DFT results

formula, symmetry, case, lab value, functional, remark, volume [Å^3/atom]
Ga5N2As3, R3m, -, -, r2SCAN+D3(BJ)-ATM, -, 17.7
orthorhombic GeSe, -, -, volume = 22.57 Å³/atom (diffraction), r2SCAN+rVV10, -, 23.8
Al3B2As5, Imm2, -, -, TM, -, 18.7
MgCdSSe, Pmc21, -, -, SCAN+rVV10, -, 25.3
Ca2CdTeO6, R3, -, -, SevenNet-l3i5+D3(BJ) (machine-learned potential), -, 13.4
NbS2, R-3m, -, -, r2SCAN+rVV10, -, 20.0
YSc4InN6, Pm, -, -, PET-MAD-S 1.6 (machine-learned potential), -, 12.1
MgC2, C2/m, -, -, r2SCAN meta-GGA, -, 12.1
Pb2Sb2O4IBr, Pm, -, -, DFT-LDA, doubtful: it relaxed to a cell whose proportions differ from the given one's by over 8%, 22.1
SrCu2P4, I4/mmm, -, -, r2SCAN meta-GGA, -, 18.4
MgBeZn4Se6, P3m1, -, -, r2SCAN meta-GGA, -, 22.4
Al4BP5, R3m, -, -, DFT (PBEsol), -, 18.7
Mg2SiGeN4, Pc, -, -, PET-MAD-S 1.6 (machine-learned potential), -, 11.2
InAu2Sb, Pm, under uniaxial strain of +1.5% in the [010] direction, -, MACE-MPA-0 (machine-learned potential), -, 22.7
HfZrMo2Ge2, I4mm, -, -, r2SCAN meta-GGA, -, 17.5
Ba3SrZn2As2Sb2, Pm, -, -, HSE12s, -, 34.6
Ba2SrS3, Immm, -, -, DFT (PBEsol), -, 30.1
MgCaO2, Pmmn, -, -, r2SCAN meta-GGA, -, 11.6
In7AlP8, F-43m, -, -, r2SCAN meta-GGA, -, 25.0
Cs2NaInBr3Cl3, Fmm2, -, -, r2SCAN+D3(BJ), -, 31.5
In2CCl2, P-3m1, -, -, PET-MAD-S 1.6 (machine-learned potential), -, 20.1
LaMgNi2Ga2, P-3m1, pressure: 6 GPa, -, HSE06 hybrid DFT, -, 17.1
YAsTe, P4/nmm, -, -, HSE06 hybrid DFT, -, 24.9
Mn4Fe2Si3Ge3, Imm2, -, -, DFT (PBEsol), -, 13.8
Cu2InBTe2Se2, P1, -, -, DFT (PBEsol), -, 22.5
Al2InGa2As5, Cm, +1.2% isotropic strain within the (010) plane, -, PET-OMAD-S+D3(BJ) (machine-learned potential), -, 23.5
TiCo3Al2, P4/mmm, -, -, r2SCAN meta-GGA, doubtful, 12.0
Cs3Ag2Cl2Br3, I4/mmm, -, -, r2SCAN meta-GGA, -, 37.4
Ba3Bi2, P-3m1, -, -, PET-OMAD-S (machine-learned potential), -, 45.1
GaBr2I, P-1, pressure: 8 GPa, -, rVV10, -, 26.4
Ca5Pd, P-62m, -, -, DFT (PBEsol), -, 31.8
Ti2PtAg, P4/mmm, -, -, optB86b-vdW, -, 15.8